AM05 predicts that Hf2TiNbN4 [Pmmm, orthorhombic] has a density of states within about 0.2 eV of the Fermi level of 0.380 states/eV per atom. RPBE gives NbP [P63/mmc] (started as NiAs type) a density of states within about 0.2 eV of the Fermi level of 0.440 states/eV per atom and an energy relative to the I41md structure of 51.60 meV/atom. DFT-PBE gives a 2D form of SnCuO2 (uniaxial strain εxx = +1.6%, x ∥ shortest lattice vector) (remark: doubtful) a density of states within about 0.2 eV of the Fermi level of 0.236 states/eV per atom. optB88-vdW gives WReTe4 [P-6m2, hexagonal] a density of states within about 0.2 eV of the Fermi level of 0.576 states/eV per atom. DFT-PBEsol gives TaRuIrCo [Pmmm, orthorhombic] (biaxially strained by -1.5% in the (100) plane, cell otherwise fixed) a density of states within about 0.2 eV of the Fermi level of 0.780 states/eV per atom, a mean Fermi velocity of 4.221 10⁵ m/s, an energy relative to the unstrained cell of 13.66 meV/atom and a mean in-plane stress, positive in tension of -11.03 GPa. PW91 predicts that cobalt monosilicide [P63/mmc, hexagonal] (starting from the NiAs-type structure) has a density of states within about 0.2 eV of the Fermi level of 0.491 states/eV per atom and a mean Fermi velocity of 5.443 10⁵ m/s. DFT-PBEsol gives ordered AuCl0.5I0.5 [R-3m, rhombohedral] a density of states within about 0.2 eV of the Fermi level of 0.406 states/eV per atom and a mean Fermi velocity of 4.422 10⁵ m/s. DFT (r2SCAN) gives CsYAl8 [C2/m, monoclinic] a density of states within about 0.2 eV of the Fermi level of 0.212 states/eV per atom. DFT-PBE gives α-Sn [Fd-3m] a density of states within about 0.2 eV of the Fermi level of 0.058 states/eV per atom, a shear modulus (Hill average) of 20.97 GPa, a Young's modulus (Hill average) of 52.32 GPa, an elastic constant C11 of 54.54 GPa, an elastic constant C12 of 24.53 GPa and an elastic constant C44 of 26.24 GPa. Measurements on Sn (Fd-3m) find a C11 of 69 GPa (inelastic neutron scattering), a C12 of 29.3 GPa (semiconducting form) and a C44 of 36.2 GPa (gray tin). Measurements on Sn (I41/amd) find a shear modulus of 18 GPa (cast). Measurements on Sn (β, I41/amd) find a Young's modulus of 50 GPa (298 K). PBE+D3(BJ) predicts that Zr2S3Te [P3m1] (+1.5% biaxial strain in the (0001) plane) has a density of states within about 0.2 eV of the Fermi level of 0.472 states/eV per atom, an energy relative to the unstrained cell of 4.022 meV/atom and a mean in-plane stress, positive in tension of 1.842 GPa. DFT (r2SCAN) predicts that SnSe [P42/mmc] has a density of states within about 0.2 eV of the Fermi level of 0.571 states/eV per atom, a mean Fermi velocity of 5.488 10⁵ m/s, a shear modulus (Hill average) of 7.00 GPa, a Young's modulus (Hill average) of 19.67 GPa, an elastic constant C11 of 38.76 GPa and an elastic constant C12 of 17.91 GPa. In the lab, SnSe (Pnma) shows a shear modulus of 9.7 GPa (ultrasonic pulse echo). In the lab, SnSe (α, Pnma) shows a Young's modulus of 39 GPa. optB86b-vdW predicts that TiTaNb2N4 [P4/mmm, tetragonal] (under 4.5 GPa pressure) has a density of states within about 0.2 eV of the Fermi level of 0.468 states/eV per atom.